GeSi2N4 (P21/m), (010) surface, 4.5 Å film by DFT-PBE -> CBM depth below vacuum 5.3 eV
zinc tungsten oxide (ZnWO4) (#13), (001) facet, 10.0 Å film by DFT (LDA) -> CBM depth below vacuum 5.0 eV
zirconium orthosilicate (ZrSiO4) (#216), (110) facet, 11.7 Å film by PW91 -> CBM depth below vacuum 4.2 eV
In3PAs2 (Imm2), (100) surface, 4.3 Å film by DFT-PBEsol -> CBM depth below vacuum 3.6 eV
MgCdZn2O4(010) (#38), 7.9 Å film by DFT (LDA) -> CBM depth below vacuum 5.8 eV
Mo3Se5Te (#8), atomically thin sheet, 2 layers by optB86b-vdW (remark: doubtful) -> CBM depth below vacuum 3.9 eV
hexagonal trisodium bismuthide(0001) (#194), 4.8 Å film by DFT (LDA) -> CBM depth below vacuum 2.7 eV
hexagonal La2O3 (P-3m1), (0001) surface, 12.1 Å film by DFT-PBE -> CBM depth below vacuum 1.4 eV [measured: La2O3 (P-3m1): electron affinity = 1.9 eV]
K2CdZnBi2(11-20) (#187), 9.6 Å film by DFT-PBEsol -> CBM depth below vacuum 3.2 eV
cadmium orthostannate (Cd2SnO4), thin film exposing the (010) face, about 10 Å thick by DFT-PBEsol -> CBM depth below vacuum 5.3 eV
zinc-blende gallium(III) phosphide(110), 5.8 Å film by DFT (LDA) -> CBM depth below vacuum 5.3 eV [measured: electron affinity = 3.45 eV (single crystal, (110) face, cleaved surface, approximate preliminary value, photoemission)]
ordered Zr0.5Ti0.5O2(100) (#12), 5.1 Å film by DFT-PBEsol -> CBM depth below vacuum 3.6 eV
zinc-blende aluminium arsenide(110), 10.1 Å film by DFT (LDA) -> CBM depth below vacuum 4.8 eV [measured: AlAs (zincblende, F-43m): electron affinity = 3.5 eV (298 K)]
antifluorite lithium sulphide(111) (#225), 9.9 Å film by DFT-PBE -> CBM depth below vacuum 1.1 eV
cubic BaF2 (Fm-3m), (111) surface, 10.8 Å film by HSE06@PBE -> CBM depth below vacuum 1.0 eV
ordered Mg0.2Zn0.8O(110) (#139), 8.5 Å film by DFT-r2SCAN -> CBM depth below vacuum 3.4 eV [measured: Mg0.2Zn0.8O (P63mc): electron affinity = 3.7 eV (film, UPS and UV-vis Tauc gap)]